Calculated properties

HSE06 predicts that In2O7Ti2 in C2/m ((001) biaxial strain, ε = -1%) has a calculated bandgap of 4.91 eV. LAK gives Al3GaInN7Y2 in Cm a calculated bandgap of 2.42 eV. r²SCAN predicts that PtZr3S6Se2 in R-3m has a calculated bandgap of 0.43 eV. rev-vdW-DF2 predicts that monteponite (cadmium oxide) has a calculated bandgap of 0.00 eV. As measured, it has a band gap of 0.84 eV (100 K, thermoreflectance). HSE06 predicts that MgWN2 in P63/mmc (-1% biaxial strain in the (0001) plane) has a calculated bandgap of 1.74 eV. mTASK gives carbon disulfide in Cmce a calculated bandgap of 3.96 eV. PBEsol0 gives Cu2MnSiS3Se in Cm a calculated bandgap of 3.00 eV. LAK predicts that Zr2SiC in P63/mmc (on the lattice of Nb2SiC) has a calculated bandgap of 0.00 eV. r²SCAN predicts that Ag2Al5Cu3 in Cm ((100) in-plane biaxial strain of -2.4%, no out-of-plane cell relaxation) has a calculated bandgap of 0.00 eV. r²SCANh gives Pb5SrTe6 in C2/m a calculated bandgap of 1.77 eV. HSE06 gives As4Ga2Sr3 in C2/c a calculated bandgap of 1.36 eV. r²SCAN gives HfNTa2 in P4/nmm a calculated bandgap of 0.00 eV.